We ran DFT-LDA on Hg1 S5 Se1 Zn5 (space group P3m1) (-1.6% strain applied along the [0001] axis) and found that its average volume per atom is 20.0 Å^3/atom.

When Cs1 In1 Mo2 O8 (space group P-3m1) is calculated with PET-MAD-S 1.6 (machine-learned potential), the average volume per atom is 20.1 Å^3/atom.

We ran r2SCAN+D3(BJ) on NaHSe (space group C2/m) and found that its average volume per atom is 22.8 Å^3/atom.

When Ca2In (Pnma) is measured, the volume is 32.53 Å³/atom (diffraction). We ran BEEF-vdW on Ca2In (space group I4/mmm) and found that its average volume per atom is 34.3 Å^3/atom.

In the lab, In2Si2O7 (C2/m) at ambient pressure shows a volume of 11.89 Å³/atom (300 K, diffraction). When In2Si2O7 (space group Fd-3m) (at 15 GPa) is calculated with PET-OMat-S (machine-learned potential), the average volume per atom is 9.3 Å^3/atom.

Measurements on unstrained Au2 Ga1 Mg1 (P63/mmc) find a volume of 17.91 Å³/atom (297 K, diffraction). When Au2 Ga1 Mg1 (space group P63/mmc) (+0.5% biaxial strain parallel to (11-20)) is calculated with PET-OMat-S (machine-learned potential), the average volume per atom is 18.8 Å^3/atom.

We ran r2SCAN+rVV10 on Cu2 Se2 Te1 Ti1 (space group Imm2) and found that its average volume per atom is 23.0 Å^3/atom.

As measured, unstrained Np (Pnma) has a volume of 19.22 Å³/atom (diffraction). We ran GGA-PBEsol on Np (space group P4/nmm) (+3.6% biaxial strain parallel to (001)) and found that its average volume per atom is 18.1 Å^3/atom.

When Ag3LaAs2 (space group P-3m1) is calculated with DFT-LDA, the average volume per atom is 19.5 Å^3/atom.

Measurements on YTaO4 (P2/c) find a volume of 12.25 Å³/atom (diffraction). When M'-YTaO4 (space group P2/c) is calculated with HSE06 hybrid DFT, the average volume per atom is 12.3 Å^3/atom.

When Fe1 Pt4 Zn1 (space group P4/mmm) is calculated with HSE06 hybrid DFT, the average volume per atom is 14.5 Å^3/atom.

We ran rev-vdW-DF2 on OsCl4 (space group Cmmm) and found that its average volume per atom is 23.2 Å^3/atom.

When Cu4 Ni1 S5 (space group I-4) is calculated with r2SCAN meta-GGA, the average volume per atom is 16.9 Å^3/atom.

When Ag1 Li3 Lu4 Se8 (space group P-3m1) is calculated with DFT-LDA, the average volume per atom is 20.9 Å^3/atom.

In experiments on unstrained O1 Sr1 (Fm-3m), the volume is 17.01 Å³/atom (diffraction). When O1 Sr1 (space group P63/mmc) (+1% biaxial strain parallel to (11-20)) is calculated with DFT-LDA, the average volume per atom is 16.3 Å^3/atom.

We ran GGA-PBEsol on Ti2 W1 Zr1 (space group P4/mmm) and found that its average volume per atom is 17.5 Å^3/atom.

When Pb3TaHf2O9 (space group P-3m1) is calculated with MACE-MPA-0 (machine-learned potential), the average volume per atom is 14.2 Å^3/atom.

We ran SevenNet-l3i5+D3(BJ) (machine-learned potential) on TlTaO4 (space group P2/c) and found that its average volume per atom is 13.0 Å^3/atom.

Measurements on unstrained GaAs (F-43m) find a volume of 22.59 Å³/atom (diffraction). We ran HSE06 hybrid DFT on SC16 GaAs (space group Pa-3) (-1% strain applied along the [110] axis) and found that its average volume per atom is 21.0 Å^3/atom.

We ran PET-OMAD-S (machine-learned potential) on B4NP2As (space group P3m1) and found that its average volume per atom is 10.7 Å^3/atom.

We ran r2SCAN+D3(BJ) on C5 N4 (space group R3c) and found that its average volume per atom is 13.8 Å^3/atom.

We ran Stillinger-Weber (force field) on ordered HgSe0.75Te0.25 (space group R3m) (+1% biaxial strain parallel to (0001)) and found that its average volume per atom is 29.8 Å^3/atom.

We ran r2SCAN meta-GGA on In2 Lu6 Zn1 (space group P-62m) and found that its average volume per atom is 26.0 Å^3/atom.

We ran GGA-PBEsol on Fe8 V1 (space group I4/mmm) (-0.75% biaxial strain parallel to (001)) (remark: doubtful) and found that its average volume per atom is 11.0 Å^3/atom.